C26H18Se2 (P-1), 2 GPa by r²SCAN+D3(BJ) -> longest Se–neighbour distance in the first coordination sphere 1.927 Å, relative change in volume ΔV/V_0 -11.17 %
TiNb2AlC2 (P63/mmc), +3.38% shear strain between [1-100] and [0001] by DFT-HSE06 -> D(E) averaged from about 0.4 eV below to about 0.4 eV above E_F 0.228 states/eV per atom
In2Se (Pn-3m) by DFT-r2SCAN -> atomic volume 51.4 Å3/atom
Al1 Br5 Cd1 (Immm) by TM -> heat of formation -0.96 eV atom⁻¹
NiAs-type PdSb by DFT-HSE06 -> calculated energy band gap 0.00 eV [expt.: band gap = 0 eV (B8_1, a metal, no gap)]
Al2 O3 (Pnma) by DFT-r2SCAN -> atomic volume 10.6 Å3/atom [expt.: Al2 O3 (R-3c): volume = 8.47 Å³/atom (diffraction)]
Co1 P1 Se1 (P21/c), -1.2% biaxial strain parallel to (100) by HSEsol -> calculated energy band gap 0.91 eV
WZnO2 (R-3m) by DFT-PBEsol -> heat of formation -1.25 eV atom⁻¹
Mo1 Pt3 Se5 Te3 (P3m1) by DFT (LDA) -> calculated energy band gap 0.00 eV
Bi2 S1 Se2 (C2/m), 0.5 GPa by DFT (LDA) (remark: doubtful) -> reciprocal of the direction-averaged inverse hole effective mass 0.648 m₀
Al2 As3 In1 (Imm2) by DFT-r2SCAN -> atomic volume 24.5 Å3/atom
Co2 Si2 Ti1 (I4/mmm) by PET-OMat-S (machine-learned potential) -> lowest zone-centre optic mode frequency (negative when imaginary) 156.0 cm-1
Ba3 Co2 O9 Sc1 (P-3m1) by CHGNet 0.3.0 (machine-learned potential) -> atomic volume 13.4 Å3/atom
Cl3 Cu1 Li2 (I4/mmm) by SCAN -> reciprocal of the direction-averaged inverse hole effective mass 0.956 m₀
O14 Sc3 Ta2 Y3 (C2) by DFT-HSE06 -> calculated smallest valence-to-conduction band gap at the same k-point 5.270 eV
Co1 Ir1 Ti4 (P4/mmm), +2.4% shear, axes [100] and [001] by DFT-PBEsol (remark: doubtful) -> maximum site-projected spin moment 0.296 Bohr magnetons
Ge1 Pr1 Ti1 (P4/nmm), +0.8% biaxial strain parallel to (100) by SevenNet-l3i5 (machine-learned potential) -> atomic volume 23.1 Å3/atom [expt.: unstrained Ge1 Pr1 Ti1 (P4/nmm): volume = 22.24 Å³/atom (diffraction)]
K2PdCu2Cl8 (C2/m) by DFT-HSE06 -> maximum site-projected spin moment 0.651 Bohr magnetons
Ba1 In3 Mg1 (I-4m2), under uniaxial strain of +1.5% in the [100] direction, other dimensions fixed by DFT-HSE06 -> D(E) averaged from about 0.2 eV below to about 0.2 eV above E_F 0.272 states/eV per atom
S1 Sn1 Te1 (F-43m) by DFT-PBEsol -> bulk modulus K 35 GPa
Ag1 I5 Na4 (R-3m) by mBJ -> reciprocal of the direction-averaged inverse hole effective mass 1.504 m₀
Cd4ZnSe5 (I-4), -3.6% biaxial strain in the (001) plane by DFT-HSE06 -> a-axis lattice constant 9.222 Å, lattice parameter c 6.343 Å, ρ 5.602 g/cm^3, mean nearest-neighbour distance 2.546 Å, shortest center-to-vertex distance in the Zn coordination polyhedron 2.460 Å, longest Zn–neighbour distance in the first coordination sphere 2.460 Å
MnCdS2 (P-4m2), on the lattice of MnCoS2 by rMGGAC -> net magnetic moment μ 1.24 Bohr magnetons per atom
Fe3 N8 (R-3m), 120° magnetic order by DFT-HSE06 -> maximum site-projected spin moment 0.970 Bohr magnetons, ΔE vs. the FM-start solution 51.62 meV per Fe atom